{"compound": "tetragonal CaO2", "space_group": "I4/mmm", "method": "MACE-MPA-0 (machine-learned potential)", "remark": "without LO-TO splitting", "highest-frequency Γ mode without LO–TO splitting [1/cm]": 827}
{"compound": "InP", "system": "+3.6% shear strain between [110] and [001]", "method": "Vashishta (force field)", "remark": "without LO-TO splitting", "highest-frequency Γ mode without LO–TO splitting [1/cm]": 323, "measured": "unstrained InP (zinc blende (B3), F-43m): highest zone-centre phonon = 306.9 cm⁻¹ (confocal micro-Raman)"}
{"compound": "orthorhombic AgNO2", "space_group": "Imm2", "system": "+2.4% uniaxial strain along [100]", "method": "PET-MAD-S 1.6+D3(BJ) (machine-learned potential)", "remark": "without LO-TO splitting", "highest-frequency Γ mode without LO–TO splitting [1/cm]": 1292}
{"compound": "hexagonal BiTeF", "space_group": "P63mc", "method": "PET-MAD-S 1.6+D3(BJ) (machine-learned potential)", "remark": "without LO-TO splitting", "highest-frequency Γ mode without LO–TO splitting [1/cm]": 213}
{"compound": "hexagonal CoCu", "space_group": "P-6m2", "method": "EAM (force field)", "remark": "without LO-TO splitting", "highest-frequency Γ mode without LO–TO splitting [1/cm]": 294}
{"compound": "tetragonal KLaHf2Se6", "space_group": "P4/mmm", "method": "SevenNet-l3i5 (machine-learned potential)", "remark": "without LO-TO splitting", "highest-frequency Γ mode without LO–TO splitting [1/cm]": 267}
{"compound": "trigonal Al3As2Sb", "space_group": "P3m1", "system": "+1.5% biaxial strain in the (10-10) plane", "method": "LDA", "remark": "without LO-TO splitting", "highest-frequency Γ mode without LO–TO splitting [1/cm]": 365}
{"compound": "Sc4In3GaN8", "space_group": "Pm", "method": "MACE-MPA-0 (machine-learned potential)", "remark": "without LO-TO splitting", "highest-frequency Γ mode without LO–TO splitting [1/cm]": 573}
{"compound": "GaAs", "system": "-1% biaxial strain in the (001) plane", "method": "MACE-MPA-0 (machine-learned potential)", "remark": "without LO-TO splitting", "highest-frequency Γ mode without LO–TO splitting [1/cm]": 251, "measured": "unstrained GaAs (F-43m): highest zone-centre phonon = 267.5 cm⁻¹ (zone-centre TO phonon)"}
{"compound": "L10 TiGa", "space_group": "P4/mmm", "system": "-1.2% biaxial strain in the (001) plane", "method": "PET-MAD-S 1.6 (machine-learned potential)", "remark": "without LO-TO splitting", "highest-frequency Γ mode without LO–TO splitting [1/cm]": 271}
{"compound": "zinc-blende Si0.5Ge0.5", "space_group": "F-43m", "system": "at 6 GPa", "method": "PBE", "remark": "without LO-TO splitting", "highest-frequency Γ mode without LO–TO splitting [1/cm]": 425, "measured": "Si0.5Ge0.5 (diamond-type random alloy, Fd-3m): highest zone-centre phonon = 490 cm⁻¹ (film, 300 K, Raman scattering)"}
{"compound": "WS3", "space_group": "Pm-3m", "system": "+4.5% biaxial strain in the (001) plane, other dimensions held", "method": "optB88-vdW", "remark": "without LO-TO splitting", "highest-frequency Γ mode without LO–TO splitting [1/cm]": 326}
{"compound": "TiSe2", "system": "sheet", "method": "PET-OMat-S (machine-learned potential)", "remark": "without LO-TO splitting", "highest-frequency Γ mode without LO–TO splitting [1/cm]": 300}
{"compound": "cubic Tl2SiF6", "space_group": "Fm-3m", "system": "-2% biaxial strain in the (111) plane", "method": "PBEsol", "remark": "without LO-TO splitting", "highest-frequency Γ mode without LO–TO splitting [1/cm]": 703, "measured": "unstrained Tl2SiF6 (Fm-3m): highest zone-centre phonon = 690 cm⁻¹ (powder, ATR infrared spectroscopy)"}
{"compound": "orthorhombic GeHfO4", "space_group": "Cmmm", "system": "-0.8% uniaxial strain along [001]", "method": "PBE", "remark": "without LO-TO splitting", "highest-frequency Γ mode without LO–TO splitting [1/cm]": 785}
{"compound": "ScInBN3", "space_group": "P3m1", "method": "PBEsol", "remark": "without LO-TO splitting", "highest-frequency Γ mode without LO–TO splitting [1/cm]": 717}
{"compound": "GeSSe", "system": "2D slab, +1.5% biaxial strain in its plane", "method": "LDA", "remark": "without LO-TO splitting", "highest-frequency Γ mode without LO–TO splitting [1/cm]": 369}
{"compound": "CuZnO2", "space_group": "P3m1", "method": "SevenNet-l3i5 (machine-learned potential)", "remark": "without LO-TO splitting", "highest-frequency Γ mode without LO–TO splitting [1/cm]": 413}
{"compound": "rhombohedral CaCO3", "space_group": "R-3c", "system": "at 5 GPa", "method": "PBEsol", "remark": "without LO-TO splitting", "highest-frequency Γ mode without LO–TO splitting [1/cm]": 1461, "measured": "CaCO3 (calcite, R-3c): highest zone-centre phonon = 1440 cm⁻¹ (powder, film, micro-Raman)"}
{"compound": "rhombohedral LiGaTe2", "space_group": "R3m", "method": "rev-vdW-DF2", "remark": "without LO-TO splitting", "highest-frequency Γ mode without LO–TO splitting [1/cm]": 391, "measured": "LiGaTe2 (I-42d): highest zone-centre phonon = 340 cm⁻¹ (Raman and infrared spectra)"}
{"compound": "hexagonal close-packed Lu", "method": "CHGNet 0.3.0 (machine-learned potential)", "remark": "without LO-TO splitting", "highest-frequency Γ mode without LO–TO splitting [1/cm]": 86}
{"compound": "tetragonal ScAu2", "space_group": "I4/mmm", "method": "PET-OMat-S (machine-learned potential)", "remark": "without LO-TO splitting", "highest-frequency Γ mode without LO–TO splitting [1/cm]": 207}
{"compound": "monoclinic CdZn2STe2", "space_group": "Cm", "method": "Stillinger-Weber (force field)", "remark": "without LO-TO splitting", "highest-frequency Γ mode without LO–TO splitting [1/cm]": 417}
{"compound": "tetragonal BaPbTi2O6", "space_group": "P4/mmm", "system": "at 10 GPa", "method": "PBEsol", "remark": "without LO-TO splitting", "highest-frequency Γ mode without LO–TO splitting [1/cm]": 746}
{"compound": "Mg3Cd3Zn2S8", "space_group": "C2/m", "method": "PET-OMat-S (machine-learned potential)", "remark": "without LO-TO splitting", "highest-frequency Γ mode without LO–TO splitting [1/cm]": 315}
{"compound": "trigonal Sn2GeS3", "space_group": "P-3m1", "method": "PBE", "remark": "without LO-TO splitting", "highest-frequency Γ mode without LO–TO splitting [1/cm]": 233}
{"compound": "tetragonal InTe", "space_group": "I4/mcm", "system": "+3% biaxial strain in the (001) plane, other dimensions held", "method": "PBEsol", "remark": "without LO-TO splitting", "highest-frequency Γ mode without LO–TO splitting [1/cm]": 180}
{"compound": "monoclinic Al4PAs2Sb", "space_group": "Pm", "system": "-1.5% biaxial strain in the (010) plane", "method": "GFN1-xTB (tight binding)", "remark": "without LO-TO splitting", "highest-frequency Γ mode without LO–TO splitting [1/cm]": 438}
{"compound": "zhangpeishanite (BaFCl)", "method": "AM05", "remark": "without LO-TO splitting", "highest-frequency Γ mode without LO–TO splitting [1/cm]": 286}
{"compound": "fluorite-type CoSi2", "system": "+3% shear strain between [001] and [110]", "method": "PET-MAD-S 1.6 (machine-learned potential)", "remark": "without LO-TO splitting", "highest-frequency Γ mode without LO–TO splitting [1/cm]": 316}
{"compound": "orthorhombic Pt3Zn3SiSn", "space_group": "Amm2", "method": "PET-OMAD-S (machine-learned potential)", "remark": "without LO-TO splitting", "highest-frequency Γ mode without LO–TO splitting [1/cm]": 302}
{"compound": "ω-Nb", "method": "PBE", "remark": "without LO-TO splitting", "highest-frequency Γ mode without LO–TO splitting [1/cm]": 190}